{"formula": "VWN2 (vanadium tungsten nitride)", "sg": "No. 25", "case": "under 5 GPa", "xc": "PET-MAD-S 1.6 (machine-learned potential)", "atomic volume [Å³ per atom]": 9.3}
{"formula": "MoAg", "sg": "Cmmm", "case": "-1.5% uniaxial strain along [100]", "xc": "PET-OMAD-S (machine-learned potential)", "atomic volume [Å³ per atom]": 15.7}
{"formula": "TaSe2", "sg": "C2/m", "xc": "PBE+D3(BJ)", "atomic volume [Å³ per atom]": 21.0, "expt.": "TaSe2 (P63/mmc): volume = 21.67 Å³/atom (diffraction)"}
{"formula": "HfZr5N6", "sg": "C2/m", "case": "+1.5% biaxial strain in the (010) plane", "xc": "PET-OMAD-S (machine-learned potential)", "atomic volume [Å³ per atom]": 11.9}
{"formula": "Sr2TiPbO6 (strontium titanium lead oxide)", "sg": "No. 38", "xc": "DFT (r2SCAN)", "atomic volume [Å³ per atom]": 13.9}
{"formula": "Co3InSnS2 (cobalt indium tin sulfide)", "sg": "No. 166", "xc": "DFT-PBEsol", "atomic volume [Å³ per atom]": 15.2}
{"formula": "wurtzite Si0.5Ge0.5", "sg": "No. 186", "xc": "PW91", "atomic volume [Å³ per atom]": 22.0}
{"formula": "Mg2CdZn2O5 (magnesium cadmium zinc oxide)", "sg": "No. 160", "case": "+3% [0001] uniaxial strain", "xc": "PET-OMAD-S (machine-learned potential)", "atomic volume [Å³ per atom]": 12.8}
{"formula": "ZnSiN2 (zinc silicon nitride)", "sg": "No. 187", "xc": "DFT-PBE", "atomic volume [Å³ per atom]": 10.3}
{"formula": "NaAgS (sodium silver sulfide)", "sg": "No. 62", "case": "under 8 GPa", "xc": "DFT (LDA)", "atomic volume [Å³ per atom]": 16.2}
{"formula": "Cd5MnS5Se", "sg": "P3m1", "case": "at 0.5 GPa", "xc": "DFT-PBE", "atomic volume [Å³ per atom]": 25.7}
{"formula": "NiPt intermetallic", "sg": "No. 156", "case": "(11-20)-plane biaxial strain: +0.8%", "xc": "MEAM (force field)", "atomic volume [Å³ per atom]": 13.4}